{"formula": "Ge2SSe", "sg": "P21/m", "case": "-0.75% uniaxial strain along [010]", "xc": "DFT (LDA)", "electron effective mass m* [m0]": 0.18}
{"formula": "SnGe3SSe3", "sg": "Pm", "case": "+3.6% uniaxial strain along [010]", "xc": "rSCAN", "theoretical band gap [eV]": 0.93}
{"formula": "Ca4CSeI2", "sg": "C2/m", "xc": "DFT-PBE", "theoretical density [g/cm3]": 3.738, "avg. NN distance rNN [Å]": 2.780, "lattice parameter a [Å]": 15.05, "unit-cell edge length b [Å]": 4.100, "unit-cell edge length c [Å]": 7.388, "interaxial angle β in the conventional cell [degrees]": 100.1}
{"formula": "AlB3N4", "sg": "Imm2", "xc": "GFN1-xTB (tight binding)", "remark": "doubtful: it relaxed to a cell whose proportions differ from the given one's by over 8%", "cell volume per atom [Å3/atom]": 11.5}
{"formula": "In2NP", "sg": "P-6m2", "xc": "optB88-vdW", "remark": "doubtful: it includes the strain energy of another functional's geometry", "formation energy [eV atom⁻¹]": 0.60}
{"formula": "HfSSe", "sg": "P3m1", "xc": "PBE+D3(BJ)", "theoretical min. direct gap [eV]": 1.574}
{"formula": "GaAl2N3", "sg": "P3m1", "case": "P3m1 order with 33% unlike pairs", "xc": "MACE-MPA-0+D3(BJ) (machine-learned potential)", "relative energy taking the P3m1 atomic ordering with 17% unlike-species pairs as zero [meV per atom]": 1.697}
{"formula": "Li2AuP", "sg": "P63/mmc", "case": "+2.4% biaxial strain in the (0001) plane", "xc": "PBE+D4", "density of states within about 0.2 eV of the Fermi energy [states/eV per atom]": 0.066, "strain energy Es [meV per atom]": 11.75, "average in-plane stress (σxx + σyy)/2 (tensile > 0) [GPa]": 4.877}
{"formula": "W4Se5Te3", "sg": "P3m1", "xc": "PET-MAD-S 1.6+D3(BJ) (machine-learned potential)", "cell volume per atom [Å3/atom]": 22.4}
{"formula": "W2MoGeSi5", "sg": "Cm", "case": "+1% biaxial strain in the (001) plane", "xc": "DFT-r2SCAN", "theoretical band gap [eV]": 0.00}
{"formula": "AgCu2", "sg": "P-3m1", "xc": "DFT-r2SCAN", "lattice parameter a [Å]": 2.708, "unit-cell edge length c [Å]": 6.431, "theoretical density [g/cm3]": 9.550, "avg. NN distance rNN [Å]": 2.570}
{"formula": "Co6Pd", "sg": "P-3m1", "xc": "DFT-PBEsol", "lattice parameter a [Å]": 2.519, "unit-cell edge length c [Å]": 28.19, "theoretical density [g/cm3]": 9.863, "avg. NN distance rNN [Å]": 2.429, "minimum first-shell distance around Pd [Å]": 2.519, "longest Pd bond length in the first coordination shell [Å]": 2.636}
{"formula": "monoclinic zirconium dioxide", "sg": "P21/c", "xc": "PW91", "remark": "doubtful: it includes the strain energy of another functional's geometry", "formation energy [eV atom⁻¹]": -3.45, "observed": "formation enthalpy -3.803 eV/atom (baddeleyite, 298.15 K)"}
{"formula": "W4S5Se3", "sg": "P3m1", "xc": "PBE+D3(BJ)", "theoretical band gap [eV]": 0.65}
{"formula": "HfTi3O8", "sg": "Cmmm", "case": "+1.5% uniaxial strain along [010]", "xc": "DFT-PBEsol", "longest Ti bond length in the first coordination shell [Å]": 2.049}
{"formula": "Au2CuSn3", "sg": "R-3c", "xc": "DFT (LDA)", "density of states within about 0.4 eV of the Fermi energy [states/eV per atom]": 0.350}
{"formula": "monoclinic tungsten(VI) oxide", "sg": "P21/c", "case": "-2.4% uniaxial strain along [100]", "xc": "DFT-PBE", "remark": "doubtful", "direction-averaged hole mass mh (harmonic mean) [m0]": 2.194, "tension-positive uniaxial stress [GPa]": -1.186}
{"formula": "GaSe", "case": "sheet, on the lattice of GaS", "xc": "DFT-PBEsol", "ionization potential (IP) [eV]": 5.75}
{"formula": "Mo2Al3", "sg": "I4/mmm", "xc": "PET-MAD-S 1.6 (machine-learned potential)", "incompressibility [GPa]": 142}
{"formula": "MgCd2O3", "sg": "P-3m1", "case": "+2% biaxial strain in the (0001) plane, other dimensions held", "xc": "DFT-PBE", "avg. NN distance rNN [Å]": 2.307, "minimum first-shell distance around Cd [Å]": 2.387, "longest Cd bond length in the first coordination shell [Å]": 2.413}
{"formula": "Ge5C7", "sg": "Pmm2", "xc": "PET-OMAD-S (machine-learned potential)", "formation energy [eV atom⁻¹]": 0.78}
{"formula": "Ni", "sg": "Fm-3m", "case": "-1.5% biaxial strain in the (111) plane", "xc": "DFT-PBEsol", "cell volume per atom [Å3/atom]": 10.1, "observed": "unstrained Ni (Fm-3m): volume 10.94 Å³/atom (293 K, diffraction)"}
{"formula": "MgHgH3F", "sg": "Amm2", "xc": "GLLB-SC", "theoretical min. direct gap [eV]": 1.477}
{"formula": "zinc telluride (ZnTe)", "sg": "P6422", "case": "+2.25% biaxial strain in the (0001) plane", "xc": "DFT-r2SCAN", "remark": "without LO-TO splitting", "highest phonon wavenumber at q = 0 (without LO–TO splitting) [cm⁻¹]": 183, "observed": "unstrained ZnTe (zinc blende, F-43m): highest zone-centre phonon 177 cm⁻¹ (single crystal, 300 K, off-resonance Raman)"}